Computed values

Task: estimate the LDA result for a neutral Al vacancy defect (site 2 of 5) in ordered W₀.₅Mo₀.₅Al₅ (P312) (supercell size: 36 atoms) (remark: doubtful: the average over energy may be far from the value at the Fermi level itself, and can even change the other way).
Answer: electronic density of states near the Fermi level (within about 0.4 eV) 0.277 states/eV per atom

Task: estimate the r²SCAN result for cesium dichloroiodate (CsICl₂) (R-3m).
Answer: enthalpy of formation -1.37 eV atom⁻¹
Experimentally, CsICl2 (R-3m) has a formation enthalpy of -511 kJ/mol (powder, reaction calorimetry with aqueous silver nitrate).

Task: estimate the LDA result for ordered In₀.₂Ga₀.₄Al₀.₄Sb (11-20) (R3m) (8.9 Å thick film) (remark: doubtful: it includes the strain energy of another functional's geometry).
Answer: surface formation energy 0.61 J m-2

Task: estimate the LDA result for S replacing I in antimony selenide iodide (SbSeI) (Pnma) (1-in-8 replacement) (remark: doubtful).
Answer: total spin moment m_s of the cell 0.345 μ_B and max. atomic spin moment m_s 0.051 μ_B

Q: What does r²SCAN give for Co replacing Ru in NiRu₂ (P-3m1) (25% Co substitution)?
A: The electronic density of states near the Fermi level (within about 0.4 eV) is 1.153 states/eV per atom, the spin polarization near the Fermi level is -12.89 %, the total spin moment m_s of the cell is 3.584 μ_B and the max. atomic spin moment m_s is 2.030 μ_B.

Task: estimate the r²SCAN result for a neutral Mo vacancy defect in MoSi₄C₅ (P3m1) (supercell size: 40 atoms) (remark: doubtful: the average over energy may be far from the value at the Fermi level itself, and can even change the other way).
Answer: electronic density of states near the Fermi level (within about 0.4 eV) 0.161 states/eV per atom

Q: What does PBE give for CoIr (11-20) (R-3m) (5.3 Å thick film) (remark: not the ground state)?
A: The nearest-neighbor distance averaged over all atoms is 2.483 Å, the geometric slab thickness excluding atomic radii is 3.674 Å and the minimum interatomic distance is 2.454 Å.

Q: What does r²SCAN give for ordered W₀.₇₅Mo₀.₂₅Si₂ (010) (Immm) (3.9 Å thick film)?
A: The work function Φ is 4.58 eV.

Q: What does PBE+D3(BJ) give for Zn replacing B in BAlSb₂ (R3m) (1-in-7 replacement)?
A: The electronic density of states near the Fermi level (within about 0.4 eV) is 0.126 states/eV per atom.

Task: estimate the PBE result for bismuth vanadium tetraoxide (BiVO₄) (P4/nbm) (remark: doubtful: it includes the strain energy of another functional's geometry).
Answer: enthalpy of formation -1.86 eV atom⁻¹

Task: estimate the LDA result for CaSr₂F₆ (11-20) (P-3m1) (3.9 Å thick film).
Answer: theoretical lowest direct bandgap 6.018 eV

Q: What does SCAN give for N substituting for O (site 1 of 3) in B-Ta2O5 (C2/c) (10% N)?
A: The total spin moment m_s of the cell is 1 μ_B and the max. atomic spin moment m_s is 0.548 μ_B.